We ran DFT-PBE on rock-salt YAs (Fm-3m) (-1.5% biaxial strain in the (001) plane) and found that its V/N is 24 Å³ per atom. Experiment gives unstrained YAs (Fm-3m) a volume of 24.21 Å³/atom (diffraction).
We ran DFT-PBEsol on RhPtAl2 (P4/mmm) and found that its V/N is 14 Å³ per atom.
We ran DFT-PBEsol on hexagonal diamond elemental silicon (No. 194) (uniaxial strain ∥ [112̄0]: +0.5%) and found that its V/N is 20 Å³ per atom. Measurements on unstrained Si (Fd-3m) find a volume of 20.02 Å³/atom (298 K, diffraction).
When hcp Ag (P63/mmc) (at 3 GPa) is calculated with DFT (LDA), the V/N is 16 Å³ per atom. When Ag (P63/mmc) at ambient pressure is measured, the volume is 17.81 Å³/atom (diffraction).
We ran DFT-r2SCAN on C2 Ta1 Zr1 (No. 123) and found that its V/N is 12 Å³ per atom.
When BaAlGeH (P3m1) (-1% biaxial strain in the (0001) plane) is calculated with DFT-PBEsol, the V/N is 20 Å³ per atom. As measured, unstrained BaAlGeH (P3m1) has a volume of 21.32 Å³/atom (300 K, diffraction).
We ran DFT (LDA) on Li2CuAs (P63/mmc) and found that its V/N is 14 Å³ per atom.
We ran PET-OMAD-S (machine-learned potential) on L21 ScPd₂Ga and found that its V/N is 16 Å³ per atom. In experiments on it, the volume is 15.97 Å³/atom (diffraction).
When brucite (MgH₂O₂) is calculated with MACE-MPA-0+D3(BJ) (machine-learned potential), the V/N is 8 Å³ per atom. In the lab, it shows a volume of 8.20 Å³/atom (diffraction).
We ran DFT-r2SCAN on infinite-layer CaCuO₂ and found that its V/N is 12 Å³ per atom.
When AuZnAs (F-43m) is calculated with PET-OMat-S (machine-learned potential), the V/N is 20 Å³ per atom.
When HfNbC2 (P4/mmm) is calculated with PET-OMAD-S (machine-learned potential), the V/N is 12 Å³ per atom.
When molybdenum monophosphide (No. 187) (under 16 GPa) is calculated with DFT-PBEsol, the V/N is 13 Å³ per atom. In the lab, MoP (P-6m2) at ambient pressure shows a volume of 14.35 Å³/atom (diffraction).
When B2 HfRu (Pm-3m) is calculated with DFT-PBEsol, the V/N is 17 Å³ per atom. Experimentally, it has a volume of 16.77 Å³/atom (diffraction).
When HgTe (F-43m) (at 2 GPa) is calculated with PBE+D3(BJ), the V/N is 34 Å³ per atom. In experiments on HgTe (F-43m) at ambient pressure, the volume is 33.50 Å³/atom (diffraction).
When gallium monophosphide (under 0.5 GPa) is calculated with DFT-PBEsol, the V/N is 20 Å³ per atom. As measured, GaP (F-43m) at ambient pressure has a volume of 20.24 Å³/atom (diffraction).
We ran DFT-PBEsol on rocksalt zirconium(IV) carbide (No. 225) and found that its V/N is 13 Å³ per atom. Experimentally, it has a volume of 12.98 Å³/atom (298 K, diffraction).
When Hf1 Se4 Si1 (No. 141) is calculated with DFT-r2SCAN, the V/N is 24 Å³ per atom.
When fluoroperovskite caesium calcium fluoride (under 2 GPa) is calculated with PET-OMat-S (machine-learned potential), the V/N is 19 Å³ per atom.
We ran PET-OMAD-S (machine-learned potential) on Ruddlesden-Popper distrontium titanate and found that its V/N is 13 Å³ per atom. As measured, it has a volume of 13.58 Å³/atom (diffraction).
We ran PBE+D3 on tricesium antimonide (No. 194) and found that its V/N is 58 Å³ per atom.
When lithium zinc nitride (No. 216) is calculated with DFT-PBEsol, the V/N is 9 Å³ per atom. Measurements on it find a volume of 9.67 Å³/atom (diffraction).
When hexagonal graphite (carbon) is calculated with GFN1-xTB (tight binding), the V/N is 9 Å³ per atom. Experiment gives it a volume of 8.82 Å³/atom (diffraction).
We ran DFT-r2SCAN on rocksalt scandium(III) nitride (ε_biax = -1.2% in the (001) plane) and found that its V/N is 11 Å³ per atom. Measurements on unstrained ScN (Fm-3m) find a volume of 10.94 Å³/atom (diffraction).
We ran DFT-r2SCAN on ScGaN2 (P3m1) and found that its V/N is 13 Å³ per atom.
We ran DFT-r2SCAN on MoVC2 (R3m) and found that its V/N is 12 Å³ per atom.
When Cl1 F3 Na4 (No. 221) is calculated with DFT-PBE, the V/N is 16 Å³ per atom.
We ran WC on caesium potassium antimonide (No. 225) and found that its V/N is 39 Å³ per atom.
We ran DFT-r2SCAN on Hf1 Mo1 N2 (No. 187) and found that its V/N is 11 Å³ per atom.
When rocksalt sodium bromide (No. 225) (ε_biax = +2% in the (111) plane) is calculated with DFT-r2SCAN, the V/N is 27 Å³ per atom. As measured, unstrained NaBr (Fm-3m) has a volume of 26.64 Å³/atom (diffraction).
When germanium is calculated with Tersoff (force field), the V/N is 23 Å³ per atom. Experiment gives it a volume of 22.64 Å³/atom (298 K, diffraction).
When anhydrous cadmium sulfate (No. 82) is calculated with PET-OMAD-S (machine-learned potential), the V/N is 18 Å³ per atom. In experiments on CdSO4 (Pmn21), the volume is 12.12 Å³/atom (diffraction).